{"compound": "PtPd2NiSi4", "space_group": "Pm", "system": "+3% biaxial strain parallel to (001)", "method": "DFT-PBEsol", "N(E) within ~0.2 eV of EF [states/eV per atom]": 0.253, "energy relative to the unstrained structure [meV per atom]": 19.84, "direction-averaged in-plane stress σip (positive for tension) [GPa]": 7.141}
{"compound": "CaGa2", "space_group": "Fd-3m", "method": "DFT-PBEsol", "N(E) within ~0.2 eV of EF [states/eV per atom]": 0.464}
{"compound": "MgSnS2", "space_group": "P4mm", "system": "pressure: 1 GPa", "method": "rev-vdW-DF2", "volume per atom [Å^3/atom]": 23}
{"compound": "InCrO3", "space_group": "R3c", "system": "+2% (10-10) biaxial strain, out-of-plane dimension fixed", "method": "DFT-PBE", "magnetic moment per atom [Bohr magnetons per atom]": 0.6}
{"compound": "ordered Al0.5In0.5GaS3", "space_group": "R3", "system": "+3% strain applied along the [11-20] axis", "method": "PBE+D3", "hole effective mass (harmonic mean over directions) [m_e]": 0.644, "energy relative to the unstrained structure [meV per atom]": 4.801, "stress along the uniaxial loading direction (positive for tension) [GPa]": 2.626}
{"compound": "c-HfO2", "method": "DFT (r2SCAN)", "formation energy from the elements [eV atom⁻¹]": -3.8, "experiment": "HfO2 (phase not stated): formation enthalpy = -271.5 kcal/mol (298 K)"}
{"compound": "SnBiSbTe4", "space_group": "R3m", "method": "DFT-PBEsol", "remark": "doubtful: it includes the strain energy of another functional's geometry", "formation energy from the elements [eV atom⁻¹]": -0.2}
{"compound": "Au2BiSbS4", "space_group": "Cc", "system": "+1.5% strain applied along the [001] axis", "method": "DFT-PBE", "remark": "doubtful: the cell may not be fully relaxed", "volume per atom [Å^3/atom]": 34}
{"compound": "Cu2NF", "space_group": "P-4m2", "method": "SevenNet-0 (machine-learned potential)", "wavenumber of the lowest-lying optical phonon at the Brillouin zone centre (negative if imaginary) [cm^-1]": -56.29}
{"compound": "ordered Cs3SI0.5Cl0.5", "space_group": "P-6m2", "method": "DFT (r2SCAN)", "electron effective mass [m_e]": 0.40}
{"compound": "ordered Sn0.25Ge0.25Si0.5O2", "space_group": "P2/m", "method": "DFT (LDA)", "electron effective mass [m_e]": 0.32}
{"compound": "Cs5SrCaP3", "space_group": "I-4m2", "method": "PET-OMat-S+D3(BJ) (machine-learned potential)", "volume per atom [Å^3/atom]": 38}
{"compound": "ordered Hf0.5Zr0.5O2", "space_group": "P-4m2", "system": "-1.6% strain applied along the [110] axis", "method": "DFT-PBEsol", "average strain perpendicular to the loading direction [%]": 0.355}
{"compound": "Ba2ZrTiO6", "space_group": "P4/mmm", "system": "+0.8% uniaxial strain along [001]", "method": "DFT-PBE", "energy relative to the unstrained structure [meV per atom]": 0.617, "stress along the uniaxial loading direction (positive for tension) [GPa]": 1.834}
{"compound": "NbC", "space_group": "F-43m", "system": "uniaxial strain ∥ [111]: +1.5%, transverse dimensions constant", "method": "DFT (r2SCAN)", "N(E) within ~0.2 eV of EF [states/eV per atom]": 0.453, "average Fermi velocity [10⁵ m/s]": 5.733, "energy relative to the unstrained structure [meV per atom]": 3.088, "stress along the uniaxial loading direction (positive for tension) [GPa]": 4.758}
{"compound": "InBP2", "space_group": "P3m1", "system": "+1% strain applied along the [0001] axis", "method": "DFT (r2SCAN)", "average strain perpendicular to the loading direction [%]": -0.232}
{"compound": "vacancy-ordered double perovskite Cs2SnCl6", "system": "+1.5% biaxial strain parallel to (001)", "method": "AM05", "volume per atom [Å^3/atom]": 34, "experiment": "unstrained Cs2SnCl6 (Fm-3m): volume = 30.97 Å³/atom (diffraction)"}
{"compound": "CuIn2Al3O8", "space_group": "Cm", "system": "-1.5% biaxial strain in the (001) plane", "method": "DFT (LDA)", "N(E) within ~0.4 eV of EF [states/eV per atom]": 0.102, "energy relative to the unstrained structure [meV per atom]": 4.264, "direction-averaged in-plane stress σip (positive for tension) [GPa]": -4.031}
{"compound": "IrPtSi2", "space_group": "Pmn21", "method": "MACE-MPA-0 (machine-learned potential)", "remark": "without LO-TO splitting", "highest-frequency Γ mode without LO–TO splitting [cm^-1]": 407}
{"compound": "LaHfNO2", "space_group": "Pmma", "method": "DFT (r2SCAN)", "volume per atom [Å^3/atom]": 14}
{"compound": "HfTaSi2O8", "space_group": "C2/m", "method": "r2SCAN+D3(BJ)", "N(E) within ~0.4 eV of EF [states/eV per atom]": 0.085}
{"compound": "PtSSe", "system": "nanosheet, in the unit cell of SnSSe", "method": "HSE06@PBE", "remark": "doubtful", "IP [eV]": 6.8}
{"compound": "layered LiNbO2", "system": "-2% biaxial strain parallel to (11-20)", "method": "HSE06@PBE", "theoretical direct gap Eg,dir [eV]": 2.217}
{"compound": "Mo2CrN3", "space_group": "Cmc21", "system": "+1.2% biaxial strain in the (001) plane", "method": "AM05", "theoretical energy gap [eV]": 0.0}
{"compound": "InGaNAs", "space_group": "R3m", "method": "DFT-PBE", "calculated density [g/cc]": 5.720, "mean NN distance [angstrom]": 2.272, "lattice parameter along the a axis [angstrom]": 3.789, "cell length c [angstrom]": 38.32, "⟨dNN⟩ (N site, 4-fold coordination) [angstrom]": 2.241}
{"compound": "Zn2PF", "space_group": "P-6m2", "method": "DFT-PBEsol", "volume per atom [Å^3/atom]": 16}
{"compound": "PbCd3Se2Te2", "space_group": "Pm", "method": "DFT-PBE", "electron effective mass [m_e]": 0.29}
{"compound": "Ga4Se3S", "space_group": "P3m1", "system": "P3m1 order with 0% unlike pairs", "method": "DFT (LDA)", "remark": "doubtful: it includes the strain energy of another functional's geometry", "energy difference ΔE with respect to the P3m1 arrangement having 17% dissimilar-atom pairs [meV per atom]": 0.212}
{"compound": "CoNiSi4", "space_group": "P4/mmm", "method": "optB88-vdW", "N(E) within ~0.2 eV of EF [states/eV per atom]": 0.208}
{"compound": "MgSn2ZnO4", "space_group": "P4mm", "method": "PBE+D3(BJ)", "lattice parameter along the a axis [angstrom]": 3.879, "cell length c [angstrom]": 7.767, "calculated density [g/cc]": 5.557, "mean NN distance [angstrom]": 2.071}
{"compound": "Eu2AgSi3", "space_group": "Fddd", "method": "PBE+U", "largest atomic spin magnetic moment [μB]": 6.740}
{"compound": "Fe2CoPd", "space_group": "P4/mmm", "method": "DFT (r2SCAN)", "remark": "doubtful: it relaxed to a cell whose proportions differ from the given one's by over 8%", "N(E) within ~0.2 eV of EF [states/eV per atom]": 0.798, "average Fermi velocity [10⁵ m/s]": 3.566, "spin polarization near the Fermi level [%]": -68.18, "largest atomic spin magnetic moment [μB]": 3.162}